DFT results

AuIn2 (I4/mmm) was studied in r2SCAN meta-GGA, where its mean atomic volume equals 25.1 A^3/atom. As measured, AuIn2 (Fm-3m) has a volume of 22.91 Å³/atom (diffraction).
Mn5Rh7Sb2 (R-3m) was studied in r2SCAN+rVV10, where its mean atomic volume equals 14.7 A^3/atom.
Within r2SCAN meta-GGA, Nd2O2(O2) (C2/m) is found to have a mean atomic volume of 14.6 A^3/atom.
LaCuO3 (R-3c) was studied in r2SCAN meta-GGA, where its mean atomic volume equals 11.5 A^3/atom. Experimentally, LaCuO3 (R-3c) has a volume of 11.54 Å³/atom (diffraction).